DFT results

According to DFT-PBE, TaNbO5 (space group Pmn21) (remark: doubtful: it includes the strain energy of another functional's geometry) has an energy of formation of -2.8 eV/atom.

According to Stillinger-Weber (force field), CdZn3S4 (space group P3m1) (-1.5% biaxial strain in the (0001) plane) has a volume of 21 Å³/atom.

At the MACE-MPA-0 (machine-learned potential) level, LaFe2AsN (space group Cmcm) (+2% biaxial strain in the (100) plane, other dimensions held) shows an energy relative to the unstrained cell of 5.375 meV/atom and a mean in-plane stress, positive in tension of 2.718 GPa.

At the DFT-r2SCAN level, BaSrHf2O6 (space group Pm) (on the lattice of BaSrTi2O6) shows a calculated smallest direct gap of 4.470 eV.

At the GLLB-SC level, GaAl2As3 (space group P3m1) shows a hole mass (harmonic mean over directions) of 0.197 m_e.

According to DFT-PBEsol, Rb2PbSnF6 (space group P4/mmm) (same cell size and shape as Cs2PbSnF6) has a hole mass (harmonic mean over directions) of 0.277 m_e.

Experimentally, unstrained SiO2 (P42/mnm) has an optical gap of 8.75 eV (single crystal, 290 K, optical absorption threshold). According to PBE0@PBE, alpha-quartz SiO2 (space group P3221) (+2% uniaxial strain along [0001]) has a calculated smallest direct gap of 8.550 eV.

According to optB88-vdW, HfSSe (space group C2/m) (+1.5% shear strain between [010] and [001]) has a hole mass (harmonic mean over directions) of 0.330 m_e, an energy relative to the unstrained cell of 0.925 meV/atom and a shear stress of 0.830 GPa.